{"compound": "TiSc2N3", "space_group": "I4/mmm, tetragonal", "system": "B-for-N substitution (next to 5 Sc and 1 Ti), 1 in 15", "method": "PBEsol", "near-Fermi-level density of states (DOS, window half-width ≈ 0.4 eV) [states/eV per atom]": 0.190}
{"compound": "SnWTe4", "space_group": "P1, triclinic", "method": "rVV10", "near-Fermi-level density of states (DOS, window half-width ≈ 0.4 eV) [states/eV per atom]": 0.604, "arithmetic mean of the Voigt and Reuss shear moduli [GPa]": 12.37, "Hill-averaged Young's modulus [GPa]": 32.95, "Voigt-Reuss-Hill Poisson ratio ν_VRH": 0.332}
{"compound": "Ba2As", "space_group": "I4/mmm, tetragonal", "system": "Pb-for-As substitution, 1 in 10", "method": "LDA", "near-Fermi-level density of states (DOS, window half-width ≈ 0.4 eV) [states/eV per atom]": 0.527}
{"compound": "AlB3As4", "space_group": "R3m", "method": "PBEsol", "near-Fermi-level density of states (DOS, window half-width ≈ 0.4 eV) [states/eV per atom]": 0.098}
{"compound": "HfZr2N", "space_group": "Cmc21", "system": "neutral Hf vacancy, 32-atom cell", "method": "HSE06", "near-Fermi-level density of states (DOS, window half-width ≈ 0.4 eV) [states/eV per atom]": 0.518}
{"compound": "Rh2ZnSn4", "space_group": "R-3m", "system": "Cu substituting for Zn, 1 in 4", "method": "AM05", "near-Fermi-level density of states (DOS, window half-width ≈ 0.4 eV) [states/eV per atom]": 0.434}
{"compound": "NiSi", "space_group": "Pmmn, orthorhombic", "system": "Pd-for-Ni substitution, 1 in 16", "method": "MS0", "near-Fermi-level density of states (DOS, window half-width ≈ 0.4 eV) [states/eV per atom]": 0.261}
{"compound": "Cu3SbS4", "space_group": "Pmn21", "system": "Pb substituting for Sb, 1 in 4", "method": "HISS", "near-Fermi-level density of states (DOS, window half-width ≈ 0.4 eV) [states/eV per atom]": 0.229}
{"compound": "Al5Mo", "space_group": "P6322, hexagonal", "system": "Ge-for-Al substitution (site 2 of 3), 1 in 30", "method": "PBEsol", "near-Fermi-level density of states (DOS, window half-width ≈ 0.4 eV) [states/eV per atom]": 0.208}
{"compound": "PdKRb2F6", "space_group": "I4/m, tetragonal", "method": "r2SCAN+rVV10", "near-Fermi-level density of states (DOS, window half-width ≈ 0.4 eV) [states/eV per atom]": 0.285}
{"compound": "Hf2ZrTaS8", "space_group": "P2/m", "system": "Nb substituting for Hf (site 1 of 2), 1 in 4", "method": "OFR2", "near-Fermi-level density of states (DOS, window half-width ≈ 0.4 eV) [states/eV per atom]": 0.376}
{"compound": "rock-salt NpAs", "observed": "ordered moment = 2.5 μB (for Np)", "method": "vdW-DF2", "near-Fermi-level density of states (DOS, window half-width ≈ 0.4 eV) [states/eV per atom]": 2.082, "spin polarization around the Fermi energy [%]": 86.80, "max. atomic spin moment ms [Bohr magnetons]": 3.647}
{"compound": "CuAu", "space_group": "Pm-3m, cubic", "system": "Zr-for-Au substitution, 1 in 16", "method": "PBEsol", "near-Fermi-level density of states (DOS, window half-width ≈ 0.4 eV) [states/eV per atom]": 0.302}
{"compound": "PdWNb6", "space_group": "I4/mmm, tetragonal", "method": "BEEF-vdW", "near-Fermi-level density of states (DOS, window half-width ≈ 0.4 eV) [states/eV per atom]": 0.882}
{"compound": "VPt3", "space_group": "Pm-3m", "system": "Al substituting for Pt, 1 in 24", "method": "optPBE-vdW", "near-Fermi-level density of states (DOS, window half-width ≈ 0.4 eV) [states/eV per atom]": 0.994, "spin polarization around the Fermi energy [%]": 71.97, "net spin magnetisation per cell [Bohr magnetons]": 12.02, "max. atomic spin moment ms [Bohr magnetons]": 1.589}
{"compound": "Cu2NiCo2Ru3", "space_group": "C222, orthorhombic", "method": "r2SCAN+rVV10", "near-Fermi-level density of states (DOS, window half-width ≈ 0.4 eV) [states/eV per atom]": 1.005, "spin polarization around the Fermi energy [%]": -16.43, "max. atomic spin moment ms [Bohr magnetons]": 1.947}
{"compound": "WCrCN", "space_group": "P3m1, trigonal", "system": "S-for-N substitution, 1 in 9", "method": "rMS-RPBEl", "near-Fermi-level density of states (DOS, window half-width ≈ 0.4 eV) [states/eV per atom]": 0.534}
{"compound": "InIr7", "space_group": "Fm-3m, cubic", "system": "neutral Ir vacancy (next to 2 In and 10 Ir), 32-atom cell", "method": "optB88-vdW", "near-Fermi-level density of states (DOS, window half-width ≈ 0.4 eV) [states/eV per atom]": 0.848}
{"compound": "Zr4C2SbS", "space_group": "P-6m2, hexagonal", "method": "r2SCAN+SOC", "near-Fermi-level density of states (DOS, window half-width ≈ 0.4 eV) [states/eV per atom]": 0.368}
{"compound": "Co2BaGe2", "space_group": "I4/mmm, tetragonal", "system": "Zn-for-Co substitution, 10% Zn", "method": "SCAN+rVV10", "near-Fermi-level density of states (DOS, window half-width ≈ 0.4 eV) [states/eV per atom]": 0.591}
{"compound": "Al5NiPd4", "space_group": "P4/mmm, tetragonal", "system": "In-for-Al substitution (site 1 of 3), 1 in 20", "method": "r²SCAN", "near-Fermi-level density of states (DOS, window half-width ≈ 0.4 eV) [states/eV per atom]": 0.331}
{"compound": "LaSi", "space_group": "Cmcm, orthorhombic", "method": "PBEsol", "near-Fermi-level density of states (DOS, window half-width ≈ 0.4 eV) [states/eV per atom]": 0.683, "arithmetic mean of the Voigt and Reuss shear moduli [GPa]": 46.47, "Hill-averaged Young's modulus [GPa]": 114.2, "Voigt-Reuss-Hill Poisson ratio ν_VRH": 0.229, "aggregate compressional wave velocity VP [km s⁻¹]": 4.847, "transverse elastic wave velocity in the polycrystal [km s⁻¹]": 2.874}
{"compound": "GaAl5", "space_group": "P-3m1", "method": "LDA", "near-Fermi-level density of states (DOS, window half-width ≈ 0.4 eV) [states/eV per atom]": 0.411}
{"compound": "WNbS3Se", "space_group": "P3m1, trigonal", "system": "P-for-Se substitution (site 1 of 2), 12.5% P", "method": "rVV10", "near-Fermi-level density of states (DOS, window half-width ≈ 0.4 eV) [states/eV per atom]": 0.492}